Simulation summary

Ba₂SH₂ (space group P3̄m1, No. 164) | r2SCAN+D3(BJ) | lowest optical phonon at the zone centre (negative if imaginary): 72.71 cm⁻¹ | mean electronic relative permittivity: 3.900 | long-wavelength refractive index (mean over directions): 1.975 | birefringence (extraordinary less ordinary index): 0.007
hexagonal close-packed aluminum, +0.8% strain applied along the [0001] axis | HISS | lowest optical phonon at the zone centre (negative if imaginary): 146.8 cm⁻¹
Al2SeSCl2 (space group P-1) | HSE06+D3 | lowest optical phonon at the zone centre (negative if imaginary): 52.51 cm⁻¹
In2Al3As2Sb3 (space group R3m), -4.5% biaxial strain in the (0001) plane, other dimensions held | HSE06 | lowest optical phonon at the zone centre (negative if imaginary): 32.96 cm⁻¹
B20 PtAl (space group P213), +0.75% shear strain between [110] and [001] | EAM (force field) | lowest optical phonon at the zone centre (negative if imaginary): 46.62 cm⁻¹
MoTiC (space group P31m, No. 157) | PBEsol | lowest optical phonon at the zone centre (negative if imaginary): 155.9 cm⁻¹ | resistivity from phonons at 300 K (in the basal plane): 77.45 μΩ cm | resistivity from phonons at 300 K (along c): 140.0 μΩ cm | electron-phonon coupling constant λ: 0.594 | electrons' mean free path at 300 K: 2.668 nm
FeCrV₂ (space group Fm3̄m, No. 225) | PBEsol | lowest optical phonon at the zone centre (negative if imaginary): 251.6 cm⁻¹
In₃Pd (space group Cmcm, No. 63) | PET-OMat-S (machine-learned potential) | lowest optical phonon at the zone centre (negative if imaginary): 29.58 cm⁻¹
Bi₂Se₃ (bismuth selenide) (space group P2₁/m, No. 11), ε_biax = -4.5% in the (100) plane, all other strains zero | PBEsol | lowest optical phonon at the zone centre (negative if imaginary): 37.34 cm⁻¹
ordered In₀.₅Al₀.₅P (space group R3m, No. 160), ε_biax = +1% in the (112̄0) plane | r2SCAN | lowest optical phonon at the zone centre (negative if imaginary): 50.00 cm⁻¹ | mean electronic relative permittivity: 8.374 | long-wavelength refractive index (mean over directions): 2.894 [experiment: In0.5Al0.5P (alloy, F-43m): refractive index 2.9251 (film, at 1735.21 nm, spectroscopic ellipsometry at 1.735 µm)]
Al₃PtZr₃Si₂ (space group P6̄2m, No. 189) | PBEsol | lowest optical phonon at the zone centre (negative if imaginary): 72.77 cm⁻¹
MgHgBeTe₃ (space group Imm2, No. 44) | MACE-MPA-0 (machine-learned potential) | lowest optical phonon at the zone centre (negative if imaginary): 29.28 cm⁻¹
InGaAsBi (space group P-4m2) | r2SCAN | lowest optical phonon at the zone centre (negative if imaginary): 28.96 cm⁻¹
Bi₃SbSe₆ (space group R3m, No. 160) | optB88-vdW | lowest optical phonon at the zone centre (negative if imaginary): 18.65 cm⁻¹
Al₅In₂Sb₇ (space group R3m, No. 160) | r2SCAN | lowest optical phonon at the zone centre (negative if imaginary): 25.18 cm⁻¹ | mean lattice thermal conductivity at 300 K: 17.52 W/(m K) | lattice thermal conductivity across the c axis at 300 K: 20.80 W/(m K) | lattice thermal conductivity along the c axis at 300 K: 10.94 W/(m K) | mean lattice thermal conductivity at 300 K with a single isotope of each element: 17.86 W/(m K)
ordered Ag₂MgIn₀.₅Ga₀.₅ (space group P4/mmm, No. 123) | PBEsol | lowest optical phonon at the zone centre (negative if imaginary): 31.71 cm⁻¹